Simulation summary

At the PBE+D3(BJ) level, an atomically thin sheet of S₄SeSn₄Te₃ (P3m1) (1 layer) shows a calculated band gap of 0.00 eV.

According to PBE+D3, B substituting for Zn (site 7 of 7) in HgZn7Te8 (Pm) (7.14% B) has a calculated widest gap near the Fermi level of 0.363 eV and a calculated gap between filled and empty levels of 0.000 eV.

According to PBEsol, Co₄Ge₃Si (R3) has a calculated gap between filled and empty levels of 0.000 eV.

At the r2SCAN level, a neutral H interstitial in Au₂Se₄Sr (I4₁/a) (28-atom cell) shows a calculated widest gap near the Fermi level of 0.532 eV and a calculated gap between filled and empty levels of 0.000 eV.

According to r2SCAN+D3(BJ), a neutral C vacancy in La2C3 (I-43d) (40-atom cell) has a density of states within about 0.4 eV of the Fermi level of 0.516 states/eV per atom.

According to TPSS, a sheet of Sn2SSe3 (Cm) (3 layers) (remark: doubtful) has a mean electron effective mass of 0.40 electron masses.

Experimentally, MnPdGe (P-62m) has a = 6.645 Å. According to LDA, MnPdGe (P-62m) has a lattice constant a of 6.942 Å, a density of 9.438 g/cm³, a mean distance to the nearest neighbour of 2.518 Å and a mean distance from Ge to its 9 nearest neighbours of 2.569 Å.

At the LDA level, GePt₆Si₂ (P-6) shows a density of states within about 0.4 eV of the Fermi level of 0.237 states/eV per atom.

At the PBE level, the HgMn₂S₃(100) surface (Imm2) (6.1 Å film) shows a mean distance to the nearest neighbour of 2.389 Å, a distance between the film's outermost nuclei of 4.537 Å and a shortest distance between two atoms of 2.335 Å.

At the rev-vdW-DF2 level, a (100) film of NbWGe2Si2 (about 12 Å thick (on the ordered crystal's own axes), with Hf for the outermost Ge) shows a density of states within about 0.2 eV of the Fermi level of 0.564 states/eV per atom.

According to PBE, La₃LuO₆ (Cm) has a mean electron effective mass of 1.30 electron masses.

According to r2SCAN, I substituting for Se in Hf₂S₅SeZr (P3m1) (1 in 4) (remark: doubtful) has a net spin moment of the cell of 0.319 μB and a largest spin moment on one atom of 0.036 μB.

As measured, Mo0.5W0.5S2 (alloy, 2H, P63/mmc) has a smallest direct gap of 1.94 eV (80 K, reflectance spectroscopy). According to PBE+D3(BJ), MoS₄W (Pmma) has a calculated smallest direct gap of 1.430 eV.

Measurements on Ni3Sn4 (C2/m) find a band gap of 0 eV (metallic, no gap). At the LDA level, Ni₃Sn₄ (C2/m) shows a calculated band gap of 0.00 eV.

At the r2SCAN level, the (10-10) surface of ScAgGe (P-62m) (3.9 Å film) (remark: doubtful: it includes the strain energy of another functional's geometry) shows a surface energy of 1.44 J/m².

At the SevenNet-0 (machine-learned potential) level, neutral antisite Pt on the Sb sublattice in geversite (platinum diantimonide) (24-atom cell, Sb-rich) shows a formation energy of 2.55 eV.

According to optB88-vdW, a neutral Zr vacancy (next to 6 N) in Zr5CN4 (C2/m) (30-atom cell, from the pure elements) (remark: doubtful: it includes the strain energy of another functional's geometry) has a formation energy of 3.29 eV.

At the MACE-MPA-0 (machine-learned potential) level, the AlInN₂(11-20) surface (P3m1) (9.9 Å film) shows a surface energy of 1.27 J/m².

At the r2SCAN level, LuS₄V (I4₁/amd) shows a calculated band gap of 0.81 eV.

According to PBE, F substituting for C in C₃NZr₄ (Pm-3m) (1 in 12) has a density of states within about 0.4 eV of the Fermi level of 0.214 states/eV per atom.

At the PBE0@PBE level, a sheet of In3GaSe3S (Pm) (2 layers) (remark: doubtful) shows an electron affinity of 3.81 eV.

At the PBEsol level, the Ge₂ScV(100) surface (Pmn2₁) (5.6 Å film) shows a work function of 3.84 eV.

In the lab, VN (Fm-3m) shows a volume of 8.79 Å³/atom (diffraction). At the PET-OMat-S (machine-learned potential) level, WC-type vanadium nitride shows a volume of 8.6 Å³ per atom.

In the lab, bulk MgF2 (P42/mnm) shows a band gap of 12.2 eV. According to LDA, the (001) surface of rutile MgF2 (P42/mnm) (6.0 Å film) has a calculated smallest direct gap of 6.243 eV.